Calculated properties

NaCuMgTiO₄ (P2₁/m, monoclinic) by r2SCAN+U => compression modulus 128 GPa
PtInGa (F-43m), (331) surface by r²SCAN => surface energy σ 1.0 J m⁻²
TaVMnCo2NiSb3 (Cm), double counting: fixed, bands: r2scan, kelvin: 600 by r2SCAN+DMFT at 600 K with a fixed double counting => relative change in ρ at one-tenth of the assumed scattering rate 26 %, DMFT-calculated S²/ρ in the PM phase at 600 K 16.4 μW/(cm K²), κ_e(600 K) from paramagnetic DMFT 1.8 W/m·K
FeAuO2 (R-3m), (01-12) surface by r2SCAN+U => E_vac − E_VBM 5.1 eV
PbNb₂O₆ (Pbcn, orthorhombic) by HSE => computed min. direct gap 4.37 eV, computed E_gap with SO coupling 4.25 eV, ρ 6.58 g/cm3, signed distance to the hull of all other phases (positive above) 11 meV per atom; vs measured: PbNb2O6 (changbaiite, R3m): density = 6.48 g/cm³
Al₃O₃(PO₄) (P31m, trigonal) by r2SCAN, of the electrons alone, at long wavelengths => birefringence Δn 0.029, refraction index 1.581
LaNiGa₂ (Cmcm, orthorhombic) by r²SCAN => intrinsic resistivity at 300 K 66 μΩ-cm
ScVC₂ (P6̄m2, hexagonal) by r²SCAN => volume 11 Å3/atom
Sn5SeS4 (Cmc21) by r²SCAN => volume 26 Å3/atom
Ba3Si6O7(CN2)2N4 (P1) by PBE0 => computed E_gap 6.3 eV
K₂H (P3̄m1, trigonal), (022̄3) surface plane by r²SCAN => surface energy σ 0.1 J m⁻²
YMnCo₄ (P6₃mc, hexagonal), (202̄1) surface plane by r²SCAN => surface energy σ 1.9 J m⁻²
DyTm₃Hg₄ (Im3̄m, cubic) by r²SCAN => formation energy -0.6 eV atom⁻¹
BP (R3m) by HSE => computed min. direct gap 3.87 eV, ρ 3.00 g/cm3, signed distance to the hull of all other phases (positive above) 7 meV per atom; vs measured: BP (F-43m): smallest direct gap = 4.25 eV (film, photo- and electroreflectance); BP (cubic, F-43m): density = 2.97 g/cm³ (theoretical density)
CsNi2CoO6 (Cmcm), temperature: 300 by r2SCAN+U => lattice thermal conductivity along the most conductive direction at 300 K (BTE, r2SCAN+U) 81.48 W/m·K, directionally averaged isotopically pure lattice thermal conductivity κ_lat at 300 K from the Boltzmann transport equation with r²SCAN+U 55.28 W/m·K, four-phonon scattering fraction for heat-carrying modes at 300 K from the Boltzmann transport equation with r2SCAN+U 5.7 %, Λ_50 (r2SCAN+U phonon BTE, 300 K) 64.2 nm, BTE-calculated LTC along the a axis at 300 K using r2SCAN+U 68.01 W/m·K, lattice thermal conductivity along the b axis at 300 K (BTE, r2SCAN+U) 81.48 W/m·K
HfTi₃Ir₄GeSb₃ (R3m, rhombohedral), spin-orbit: if heavy by the Boltzmann equation for a metal (on r2SCAN's electron-phonon coupling, with PBEsol's spin-orbit correction) => intrinsic (phonon-limited) resistivity ρ_e-ph at T = 300 K (r²SCAN plus SOC correction, if any) 171.61 μΩ-cm, lowest principal value of ρ_e-ph at 300 K from r2SCAN with any correction for spin-orbit interaction 137.60 μΩ-cm, resistivity anisotropy ρ_max/ρ_min (r2SCAN, with any spin-orbit correction) 2.47, conduction-electron mean free path at 300 K calculated with r2SCAN plus any correction for spin-orbit interaction 2.7 nm, Drude momentum relaxation time of electrons at 300 K in r2SCAN, with any spin-orbit coupling correction included 11.8 fs, ρ(300 K) for 8 nm × 8 nm wire (r2SCAN, SOC-corrected where applicable) 172.0 μΩ-cm
rhombohedral BN by an optimally tuned hybrid => computed E_gap 6.6 eV; vs measured: optical gap = 5.95 eV (3-layer polytype, 8 K, micro-photoluminescence)
InGaAsP (Pmm2, orthorhombic) by r²SCAN => volume 24 Å3/atom
Sr₂PbTi₄SnO₁₂ (Imm2, orthorhombic) by r²SCAN => shear elastic modulus 44 GPa, Young's modulus (Y) 111 GPa
SiO₂ (C2/m, monoclinic), gap: HSE06, wavelength: 589, thickness: 500 by r²SCAN => computed Kane energy at the minimum direct band gap 0.00 eV
C2H4B7N7 (Pm) by r2SCAN, static, by perturbation theory => static powder d_eff 7.51 pm/V, largest zero-frequency second-harmonic coefficient d for co-polarized fields 10.93 pm/V
BeGaB₃O₇ (P6₃mc, hexagonal) by r²SCAN => net spin moment 0.0 μB/atom
CaN₄ (I4/mmm, tetragonal) by r²SCAN => root mean square Fermi velocity 3.71 10⁵ m/s
CsKAs (R3̄m, rhombohedral) by DD-RSH-CAM with spin-orbit coupling => computed E_gap 0.9 eV
AgZnSe₂ (P4̄m2, tetragonal) by r²SCAN => volume 24 Å3/atom
Sc3ZnO (Pm-3m) by phonons alone in r2SCAN, at 300 K => conduction-electron mean free path at 300 K calculated with r2SCAN plus any correction for spin-orbit interaction 9.2 nm, electron-phonon resistivity ρ_e-ph at T = 300 K 23.69 μΩ-cm
Si₃P₄ (P2₁/m, monoclinic) by r²SCAN => net spin moment 0.0 μB/atom
GaSiPSe (R3m, rhombohedral) by r2SCAN+rVV10 => formation energy -0.4 eV atom⁻¹
In₄Se₂S₃ (C2/m, monoclinic) by r2SCAN+rVV10 => transparency bandwidth above the lowest plasmon energy 0.57 eV, hyperbolic bandwidth 0.00 eV, chroma 17, perceptual lightness L* 51, CIE a* -5, CIE 1976 colour parameter b* -16
Ag₃Zn₅Al₃ (R3m, rhombohedral) by r²SCAN => formation energy 0.0 eV atom⁻¹
TiNb₃Zn (I4mm, tetragonal), spin-orbit: if heavy by linear response in r2SCAN => λ_ep 1.15
LaHTe (P6̄m2, hexagonal), temperature: 900, bands: hse06, carriers: electrons, doping: 19 by r2SCAN's bands fitted to HSE06's (with spin-orbit coupling) => band gap used in the calculation (HSE06 with spin-orbit coupling) 2.33 eV